When hexagonal diamond silicon (space group P6$_{3}$/mmc) (under uniaxial strain of +1.6% in the [11$\bar{2}$0] direction) is calculated with PET-OMAD-S (machine-learned potential), the volume is 20.2 Å³/atom. When unstrained Si (Fd-3m) is measured, the volume is 20.02 Å³/atom (diffraction). We ran GGA-PBEsol on tungsten molybdenum nitride (WMoN$_{2}$) (space group P3m1) and found that its elastic constant C13 is 249.0 GPa, its elastic constant C33 is 677.3 GPa, its elastic constant C44 is 50.69 GPa, its Drude plasma energy (mean over directions) is 5.195 eV, its Drude plasma energy (in the basal plane) is 4.566 eV and its Drude plasma energy (along c) is 6.266 eV. When the Ti-Ag-Ga compound TiAgGa$_{2}$ (space group I$\bar{4}$m2) is calculated with GGA-PBEsol, the density is 7.707 g/cm³, the mean distance to the nearest neighbour is 2.720 Å, the lattice constant a is 3.846 Å, the lattice constant c is 8.599 Å and the mean distance from the Ga site to its 12 nearest neighbours is 2.829 Å. When AlB2-type ScB2 (space group P6/mmm) (+2.25% shear strain between [11-20] and [1-100]) is calculated with GGA-PBEsol, the mean distance to the nearest neighbour is 2.023 Å, the shortest distance from Sc to its first shell of neighbours is 2.496 Å and the longest distance from Sc to its first shell of neighbours is 2.520 Å. When hafnium platinum silicide (HfPtSi) (space group F$\bar{4}$3m) (+2.4% biaxial strain parallel to (001), zero out-of-plane strain) is calculated with LDA, the hole mass (harmonic mean over directions) is 0.400 m_e. We ran r²SCAN on Ga2CS (space group P63/mmc) and found that its lowest optical phonon at the zone centre (negative if imaginary) is -33.73 cm⁻¹. We ran r²SCAN on HfRhCoAl (space group P4mm) and found that its formation energy is -0.69 eV/atom. When ZnTe (space group F-43m) (+0.5% biaxial strain in the (111) plane) is calculated with GGA-PBEsol, the transverse speed of sound in a polycrystal is 2.055 km/s and the elastic Debye temperature is 224.6 K. As measured, unstrained ZnTe (F-43m) has a Debye temperature of 220 K (from elastic constants, from measured elastic constants).